Computed values

Br2INaO2 (Cmcm) / SevenNet-0 (machine-learned potential) (remark: doubtful: it relaxed to a cell whose proportions differ from the given one's by over 8%) / V/N 27.5 Å³/atom
ZrS (P4/nmm) / PET-MAD-S 1.6 (machine-learned potential) (remark: doubtful: it relaxed to a cell whose proportions differ from the given one's by over 8%) / V/N 18.6 Å³/atom [experiment: volume 19.88 Å³/atom (diffraction)]
FePt3Zr2 (R-3m) / PBEsol / V/N 16.4 Å³/atom
C3NbTa2 (P-3m1) / r2SCAN / V/N 11.2 Å³/atom
Ge2VW (Pmm2) / PBE / V/N 15.3 Å³/atom
FeNi2 (I4/mmm) / PBEsol / V/N 10.6 Å³/atom
PdZnZr6 (Pm-3) / SevenNet-0 (machine-learned potential) / V/N 20.8 Å³/atom
Hf2S4Se2Zr (P3m1) / PET-OMat-S+D3(BJ) (machine-learned potential) / V/N 22.5 Å³/atom